Simulation summary

With r2SCAN+D3, we obtain for Ga$_2$SrSe$_4$ (space group Ama2) a mass per unit volume of 4.83 g/cm³ and an E$_{hull}$ (compound itself excluded from the hull) of -47 meV atom⁻¹. Experimentally, TiFeO3 (R-3) has a volume of 10.53 Å³/atom (diffraction). With r2SCANh, we obtain for orthorhombic perovskite TiFeO$_3$ an average volume per atom of 9.8 Å³ per atom. Calculations on Co$_{13}$Mn$_2$Y$_3$ (space group Cmmm) with r2SCAN yield a magnetization M of 1.53 μB per atom. With r2SCAN+rVV10, we obtain for Zn$_2$CdP$_2$ (space group P$\bar{3}$m1) a magnetization M of 0.00 μB per atom. With r2SCAN, we obtain for AgLiRb$_2$Cl$_4$ (space group I$\bar{4}$2d) an average volume per atom of 26.8 Å³ per atom. Calculations on Mg$_5$O$_4$F$_2$ (space group P$\bar{3}$m1) with vdW-DF3-opt2 yield a calculated E$_g$ (freestanding monolayer) of 4.91 eV. With r2SCAN, we obtain for RbMn2PTe (space group I4mm) a formation energy from the elements of -0.79 eV/atom. With r2SCAN+U+rVV10, we obtain for CaFeF5 (space group C2/c) a maximum local magnetic moment of 4.05 μ_B, a saturation magnetisation μ_0M_s of 0.00 T and an energy change from FM to the most stable non-FM ordering of -38 meV per magnetic atom.